| Compound | Symmetry | Theory | Result | experiment |
|---|---|---|---|---|
| AgK2P | Cmcm, no. 63 | r2SCAN+rVV10 | volume 27 A^3/atom | volume = 28.14 Å³/atom (diffraction) |
| PtThSi | I41md, no. 109 | rev-vdW-DF2 | volume 21 A^3/atom | - |
| B2SO6 | I-42d, no. 122 | r2SCAN, of the electrons alone, at long wavelengths | double refraction 0.021; refractive index (RI) 1.652 | - |
| Ca2Pd2Zn | Immm | PBEsol | electron-phonon resistivity at 300 K 8 micro-ohm cm | - |
| tin tungstate | I41/a, no. 88 | HSE06 | calculated band-gap energy 3.5 eV | SnWO4 (β (cubic), P213): band gap = 2.7 eV (direct, approximate) |
| InSb2S4Cl | C2/m, no. 12 | r2SCAN+rVV10 | enthalpy of formation -0.6 eV/atom | - |
| NbTiScO6 | P42nm, no. 102 | r2SCAN | magnetization M 0.0 μ_B/atom | - |
| BiAu3Rb2 | R3m, no. 160 | r2SCAN+rVV10 | volume 32 A^3/atom | - |